Simulation summary

Within PBE, an O substitutional on N (next to 3 Al and 1 In) in monoclinic ScInAl2N4 (space group Pm) (sublattice concentration 1/16) is found to have a unit cell dimension a of 5.511 Å, a cell length b of 3.313 Å, a lattice constant c of 5.687 Å, a mean distance between the dopant and its 4 nearest neighbours of 2.124 Å and a ΔV_atom/V_atom of 0.712 %.

Within r2SCAN, W2MoSi6 (space group Fmmm) is found to have a unit cell dimension a of 4.540 Å, a cell length b of 7.809 Å and a lattice constant c of 13.62 Å.

Within PBE, VMn (space group Pm-3m) is found to have a unit cell dimension a of 2.878 Å, a theoretical density of 7.376 g/cm^3, a mean NN distance of 2.492 Å and a shortest nearest-neighbor distance of 2.492 Å. Experimentally, it has a = 2.904 Å (powder, X-ray Debye-Scherrer).

A Bi substitutional on Sn (site 3 of 3) in orthorhombic Sn3GeO8 (space group Pmmm) (sublattice concentration 1/6) was studied in PBEsol, where its unit cell dimension a equals 3.183 Å, its cell length b equals 6.672 Å, its lattice constant c equals 6.760 Å, its mean distance between the dopant and its 6 nearest neighbours equals 2.173 Å and its ΔV_atom/V_atom equals 3.482 %.